| Compound | Symmetry | System | Theory | Remark | Result | measured |
|---|---|---|---|---|---|---|
| NaK3Se2O8 | P-3m1 | constrained to the K3NaS2O8 lattice | DFT-r2SCAN | - | K_0 54 GPa | - |
| TiGd2O2S3 | Pbam | - | PBE+U | - | magnetic moment 0.00 μ_B/atom | - |
| MnCaAsBr | Pmm2 | - | DFT-PBEsol | not the ground state | cell volume per atom 23.5 Å3/atom | - |
| niobium(V) oxide | Pmmn | - | r²SCAN+rVV10 | - | wavenumber of the lowest-lying optical phonon at the Brillouin zone centre (negative if imaginary) 37.46 1/cm | - |
| zinc-blende gallium phosphide | - | - | DFT-r2SCAN | without LO-TO splitting | highest Γ-point phonon frequency 360 1/cm | highest zone-centre phonon = 367 cm⁻¹ (zinc blende, Raman spectroscopy) |
| lithium ditungstate | P-1 | (001) in-plane biaxial strain of -2% | PET-OMat-S (machine-learned potential) | - | energy difference ΔE with respect to the unstrained lattice 4.078 meV per atom; average in-plane stress (σ_xx + σ_yy)/2 (tensile > 0) -2.503 GPa | - |
| W3Mo | R-3m | - | MACE-MPA-0 (machine-learned potential) | - | formation energy per atom 0.00 eV per atom | - |
| WMoO4 | P-6m2 | - | r²SCAN+rVV10 | - | directionally averaged hole effective mass (harmonic mean) 0.502 m0; G_VRH 65.37 GPa; VRH-averaged elastic modulus E 165.3 GPa; elastic constant C11 544.5 GPa; elastic constant C12 191.6 GPa | - |
| Co2FeSi | Fm-3m | - | DFT-r2SCAN | - | magnetic moment 1.49 μ_B/atom | saturation moment per atom = 1.48 μB (1.8 K, SQUID magnetometry) |
| Ti2Ni | Fm-3m | - | DFT-PBEsol | - | theoretical density 5.355 g/cc; mean NN distance 2.496 Å; cell parameter a 5.765 Å; mean bond length between the Ti site and its 4 nearest neighbours 2.496 Å | - |
| sinoite (disilicon dinitride oxide) | - | under uniaxial strain of -1.2% in the [010] direction | PET-OMat-S (machine-learned potential) | - | energy difference ΔE with respect to the unstrained lattice 1.105 meV per atom; stress along the uniaxial loading direction (positive for tension) -2.524 GPa | - |
| WAlN2 | P3m1 | -1.2% biaxial strain in the (0001) plane | DFT-r2SCAN | - | cell volume per atom 10.9 Å3/atom | - |
| CuMnO2 | P-1 | +2.4% biaxial strain in the (100) plane | DFT-PBEsol | - | magnetic moment 0.00 μ_B/atom | - |
| Ti2PbEuO6 | P4/mmm | - | MACE-MPA-0 (machine-learned potential) | - | elastic constant C44 97.21 GPa | - |
| Ni4Pt2FeCo | Pmmm | under biaxial strain of +1.6% in the (001) plane, other dimensions fixed | EAM (force field) | - | energy difference ΔE with respect to the unstrained lattice 7.280 meV per atom; average in-plane stress (σ_xx + σ_yy)/2 (tensile > 0) 6.016 GPa | - |
| alpha-LiFeO2-type lithium indium oxide | - | (001) in-plane biaxial strain of -2.4% | RPBE | - | CBM effective mass 0.25 m0 | - |
| Al2Ni7Ge2 | P-6m2 | - | DFT-r2SCAN | - | density of states within about 0.4 eV of the Fermi energy 0.492 states/eV per atom | - |
| Heusler AlAu2Mn | - | - | PET-OMat-S (machine-learned potential) | without LO-TO splitting | highest Γ-point phonon frequency 199 1/cm | - |
| TaNb2TiC4 | P2/m | under biaxial strain of +2.4% in the (100) plane, other dimensions fixed | DFT (LDA) | - | density of states within about 0.2 eV of the Fermi energy 0.366 states/eV per atom | - |
| La5N4As | C2/m | - | DFT-PBEsol | - | calculated E_g 0.00 eV | - |
| Cd2AgCCl | Imma | Cm atomic arrangement | PBE+D3(BJ) | doubtful: it includes the strain energy of another functional's geometry | ΔE vs. P4mm order -9.518 meV per atom | - |
| dhcp palladium | P6_3/mmc | - | DFT-PBEsol | - | cell volume per atom 14.6 Å3/atom | Pd (Fm-3m): volume = 14.71 Å³/atom (diffraction) |
| Al3BN4 | P3m1 | - | DFT-PBEsol | - | calculated smallest direct gap 4.319 eV | - |
| mercury telluride | P3_221 | under biaxial strain of +2% in the (0001) plane, other dimensions fixed | DFT-r2SCAN | - | wavenumber of the lowest-lying optical phonon at the Brillouin zone centre (negative if imaginary) 22.42 1/cm | - |
| theta-Al2O3 | C2/m | - | DFT-PBEsol | - | K_0 193 GPa | Al2O3 (R-3c): bulk modulus = 253.5 GPa (295 K, Voigt-Reuss-Hill average of measured elastic constants) |
| AuMn | C2/m | (100) in-plane biaxial strain of -1% | rSCAN | - | density of states within about 0.4 eV of the Fermi energy 0.493 states/eV per atom; largest local spin magnetic moment μ_spin 3.968 μ_B | unstrained AuMn (phase not stated): ordered moment = 4.6 μB (for Mn, neutron diffraction) |
| WTaS2Se2 | P3m1 | (0001) in-plane biaxial strain of -0.8% | PBE+D3(BJ) | - | cell parameter a 3.263 Å; unit-cell parameter c 12.38 Å; theoretical density 8.535 g/cc; mean NN distance 2.474 Å; shortest bond length from S to its first coordination sphere 2.420 Å; distance from S to its farthest first-shell neighbor 2.445 Å | - |
| rutile GeO2 | P42/mnm | -2.4% uniaxial strain along [001] | rSCAN | - | energy difference ΔE with respect to the unstrained lattice 8.740 meV per atom; stress along the uniaxial loading direction (positive for tension) -12.31 GPa | - |
| TiNbCo4 | F-43m | - | DFT-PBE | doubtful | magnetic moment 0.00 μ_B/atom | - |
| SnZrO4 | Cmmm | (010) in-plane biaxial strain of -2% | DFT-PBEsol | - | distance from Sn to its farthest first-shell neighbor 2.072 Å | - |
| Ge3Si | P2/m | - | PET-OMat-S (machine-learned potential) | - | wavenumber of the lowest-lying optical phonon at the Brillouin zone centre (negative if imaginary) 51.88 1/cm | - |
| TaMoS2Te2 | - | freestanding sheet | PBEsol+SOC | - | density of states within about 0.2 eV of the Fermi energy 0.591 states/eV per atom | - |